DFT-PBEsol predicts that the (110) surface of Pd1 Ta1 Zn2 [P4/mmm] (8.1 Å thick) has an electronic density of states near the Fermi level (within about 0.2 eV) of 0.631 states/eV per atom.

DFT (LDA) predicts that a substitutional Bi impurity at the Mg site (11-fold site) in β′-Mg9Si5 (substituted fraction x = 1/18) has an electronic density of states near the Fermi level (within about 0.4 eV) of 0.193 states/eV per atom.

DFT-r2SCAN predicts that Co3 Ge4 Ir1 Ta4 [R3m] has a ρ_calc of 11.46 g/cm³, a mean nearest-neighbour distance of 2.489 Å, a cell parameter a of 8.302 Å, a lattice parameter c of 10.08 Å, a mean bond length at the Co site for 8-fold coordination of 2.516 Å and a mean bond length at the Ir site for 8-fold coordination of 2.601 Å.

DFT-r2SCAN predicts that Ir3 La1 Ni2 [P6/mmm] has a cell parameter a of 5.277 Å and a lattice parameter c of 4.032 Å.

r2SCAN+rVV10 gives a substitutional Fe impurity at the Co site (site 2 of 2) in Co4 Hf3 Si6 Zr3 [Amm2] (substituted fraction x = 1/12) (remark: doubtful: it includes the strain energy of another functional's geometry) an energy of substitution of 0.61 eV.

vdW-DF-cx gives K1 Na2 O4 V1 [I-42m] (remark: doubtful: it includes the strain energy of another functional's geometry) a ΔHf of -2.35 eV per atom.

mBEEF predicts that BaMgGe [Pnma] has a cell volume per atom of 28.6 Å^3/atom. In the lab, BaMgGe (P4/nmm) shows a volume of 28.42 Å³/atom (diffraction).

optB88-vdW predicts that a substitutional P impurity at the Se site (site 1 of 7) in Mo3 Se7 Ta1 Te1 [P1] (substituted fraction x = 1/14) has an electronic density of states near the Fermi level (within about 0.4 eV) of 0.415 states/eV per atom.

DFT-r2SCAN gives Cd substituting for Nb in Heusler NbCo2Al [Fm-3m] (1 in 8) a cell parameter a of 5.930 Å, a mean dopant-site bond length (CN = 8) of 2.649 Å and a relative change in volume per atom of -0.017 %.

DFT-r2SCAN gives Cd1 K1 Rb1 Sn1 [Amm2] a cell parameter a of 6.578 Å, a unit-cell parameter b of 11.19 Å, a lattice parameter c of 8.684 Å, a ρ_calc of 3.696 g/cm³, a mean nearest-neighbour distance of 3.298 Å and a mean bond length at the Sn site for 2-fold coordination of 2.781 Å.

DFT-PBEsol predicts that C5 K3 Pd3 Rb3 Si1 [P31m] (short dopant–dopant distance) has a pair interaction energy E_int (negative values indicate attraction) of -0.588 eV.

DFT-PBEsol gives Cd substituting for Ag (next to 6 Ag and 6 Co) in Co5Ag3 [P1] (1 in 12) a cell parameter a of 2.630 Å, a unit-cell parameter b of 4.605 Å, a lattice parameter c of 8.939 Å, a mean dopant-site bond length (CN = 12) of 2.696 Å and a relative change in volume per atom of 0.414 %.

DFT-PBEsol gives Ba1 Cu2 In1 S1 Se3 [Cm] a ΔHf of -0.72 eV per atom.

DFT-PBEsol predicts that Co3 Cu1 [P3m1] has a ΔHf of 0.05 eV per atom.

DFT (LDA) predicts that neutral antisite Ni on the Pd sublattice in Ni1 Pd1 Sn1 Ti1 [F-43m] (32-atom cell, μi = μi(pure element)) (remark: doubtful: it includes the strain energy of another functional's geometry) has an E_f of 0.37 eV.

MVS predicts that the (010) surface of C1 Ge1 Si2 [C2/m] (8.8 Å thick) has a workfunction of 4.74 eV.

r2SCAN+SOC gives the (100) surface of As2 Ir2 Sr1 [I4/mmm] (4.0 Å thick) a workfunction of 4.59 eV.

DFT-HSE06 gives the (11-20) surface of CdSnS2 [P63mc] (10.2 Å film) a calculated bandgap energy of 2.16 eV.

rVV10 predicts that HfZr3Se12 [Cm] has a cell volume per atom of 24.7 Å^3/atom.

SevenNet-0 (machine-learned potential) predicts that the (11-20) surface of Co1 Fe4 Mn1 [P3m1] (3.6 Å thick) has a surface energy per unit area of 2.17 J/m².

r2SCAN+rVV10 predicts that Mg1 O2 Sn1 [Pmm2] has a ΔHf of -1.96 eV per atom.

PET-OMat-S (machine-learned potential) gives Ba2CaFeSe6 [C2/m] a cell volume per atom of 28.7 Å^3/atom.

DFT-PBEsol gives the (110) surface of MnFeGa [I4mm] (9.2 Å film) (remark: doubtful: the cells may be in different spin or electronic states, so their differences needn't come from the stated change) a total magnetic moment per atom of 0.38 Bohr magnetons per atom.

DFT-HSE06 gives Rh8 Ti1 [I4/mmm] a calculated bandgap energy of 0.00 eV.

r2SCAN+SOC gives a substitutional Cu impurity at the Zn site in Al2 Hf1 Zn1 [P4/mmm] (substituted fraction x = 1/8) an electronic density of states near the Fermi level (within about 0.4 eV) of 0.248 states/eV per atom.

DFT-r2SCAN gives a substitutional Br impurity at the O site in O1 Si1 Ti3 [Cmcm] (substituted fraction x = 1/6) an energy of substitution of 7.32 eV.

PET-OMat-S (machine-learned potential) gives TaCoRu [Imma] (remark: doubtful: the cell and its end members may not have kept one structure) a mixing energy relative to TaCo2 and TaRu2 in the Fd-3m structure of -13.08 meV per atom.

SOGGA gives the (10-10) surface of Ge2 Si1 Sn1 [P-3m1] (7.1-Å-thick slab passivated with hydrogen) an E_vac − E_VBM of 4.37 eV.

DFT-HSE06 gives C1 S2 Sc4 Se1 [I4/mmm] a cell volume per atom of 17.1 Å^3/atom.

DFT-r2SCAN predicts that Al4 Pt2 Ta1 Ti1 [Pmm2] has a cell volume per atom of 15.7 Å^3/atom.

LC-ωPBE predicts that β-indium(II) selenide [P6_3/mmc] has a calculated largest gap near EF of 5.633 eV and a calculated energy gap between occupied and unoccupied states of 5.633 eV. In experiments on InSe (P63/mmc), the band gap is 1.34 eV (as the energy of the lowest free exciton, at 17 K, by optical absorption, on a single crystal).

DFT-PBEsol gives the (110) surface of Co4 Fe1 Ir1 [Pmmm] (6.2 Å thick) (remark: not the ground state) a workfunction of 5.24 eV.